Within HSE06+D3, TlCuAl2Te4 in I-4m2 is found to have a calculated smallest direct band-gap energy Eg,dir of 1.71 eV, a density of 5.91 g/cm³ and a ΔE vs. competing phases of 47 meV atom⁻¹.
Within HSE06, PbSnO3 in Imma is found to have a calculated smallest direct band-gap energy Eg,dir of 3.80 eV. In experiments on PbSnO3 (Fd-3m), the band gap is 2.8 eV (powder, UV-vis diffuse reflectance).